Compound	Symmetry	Case	Method	V/N [A^3/atom]	measured
hexagonal Al₃Ni₂La	P6/mmm, hexagonal	-	r²SCAN+rVV10	17	Al3Ni2La (Cmcm): volume 17.06 Å³/atom (diffraction)
monoclinic SnIrSe₄	C2/m, monoclinic	-0.8% equibiaxial strain in (100)	r²SCAN+D3(BJ)	23	-
HfZr3Au2	P4mm	-	DFT-HSE06	21	-
rutile TiO2	P42/mnm	at 2.5 GPa	MS-PBEl	11	TiO2 (P42/mnm) at ambient pressure: volume 10.41 Å³/atom (diffraction)